Computed values

With PET-OMAD-S (machine-learned potential), we obtain for Hf₄TaC₅ (R-3m) a volume per atom of 11.9 Å³/atom.

Calculations on ScGa₂N₃ (P3m1) with GGA-PBE yield a volume per atom of 12.7 Å³/atom.

When unstrained Ni3Fe (Pm-3m) is measured, the volume is 11.14 Å³/atom (diffraction). With PET-OMat-S (machine-learned potential), we obtain for Ni₃Fe (R-3m) (-1.2% uniaxial strain parallel to [0001]) a volume per atom of 10.9 Å³/atom.

With GGA-PBE, we obtain for HfZrNbN₃ (P-3m1) (+1% uniaxial strain parallel to [11-20]) a volume per atom of 11.5 Å³/atom.

Calculations on Cr₂CoGa (Fm-3m) (pressure: 4.5 GPa) with RPBE yield a volume per atom of 12.8 Å³/atom.

In the lab, unstrained LaRu3Si2 (P63/m) shows a volume of 16.55 Å³/atom (diffraction). With GGA-PBE, we obtain for LaRu₃Si₂ (P6/mmm) (under biaxial strain of +3% in the (0001) plane) a volume per atom of 17.2 Å³/atom.

With optB88-vdW, we obtain for AlP₂N₃ (Fmm2) a volume per atom of 11.6 Å³/atom.

Calculations on Sc₃AlO₆ (Cm) (pressure: 4 GPa) with GGA-PBE yield a volume per atom of 11.8 Å³/atom.

Calculations on Pb₂WMoO₈ (I-4) (under biaxial strain of +1.5% in the (100) plane) with GGA-PBE yield a volume per atom of 15.8 Å³/atom.

Calculations on Ta2VTiSi4 (Pmm2) with GGA-PBEsol yield a volume per atom of 14.7 Å³/atom.

Calculations on TlLuS₂ (R-3m) with MACE-MPA-0 (machine-learned potential) yield a volume per atom of 25.5 Å³/atom.

Experimentally, Sb2Te3 (R-3m) has a volume of 31.97 Å³/atom (302 K, diffraction). With DFT-LDA, we obtain for Sb₂Te₃ (C2/m) a volume per atom of 31.1 Å³/atom.

Calculations on Tl₂Ga₂SSe₃ (P3m1) with PBE+D3(BJ) yield a volume per atom of 26.7 Å³/atom.

Calculations on PtNiCuAl (P4mm) with MACE-MPA-0 (machine-learned potential) yield a volume per atom of 13.1 Å³/atom.

Calculations on TiNb₅CN₅ (P3m1) (pressure: 8 GPa) with GGA-PBEsol yield a volume per atom of 10.2 Å³/atom.

Calculations on Li₈HfO₆ (R-3) with WC yield a volume per atom of 9.0 Å³/atom.